Q: What does evGW0@r2SCAN give for trigonal TiSi₂C₃ (space group No. 156)?
A: The calculated lowest direct band-gap energy E_dir is 2.056 eV.

Q: What does EAM (force field) give for orthorhombic Ti₂AgAl₃ (space group No. 65) (ε_biax = -1.5% in the (010) plane) (remark: doubtful: it relaxed to a cell whose proportions differ from the given one's by over 8%)?
A: The mean atomic volume is 17.3 A^3/atom.

Task: estimate the PBEsol result for BiAlS3 (space group P21/m).
Answer: direction-averaged hole mass mh (harmonic mean) 0.476 m_0, GH 21.78 GPa, Hill-averaged Young's modulus 55.99 GPa, Poisson's ratio (Hill) 0.285 and polycrystalline P-wave velocity 3.884 km/s

Experiment gives unstrained GeS2 (Fdd2) a volume of 24.82 Å³/atom (diffraction).
Task: estimate the HSE12s result for orthorhombic GeS₂ (space group No. 43) (uniaxial [010] strain of -1.6%).
Answer: mean atomic volume 28.2 A^3/atom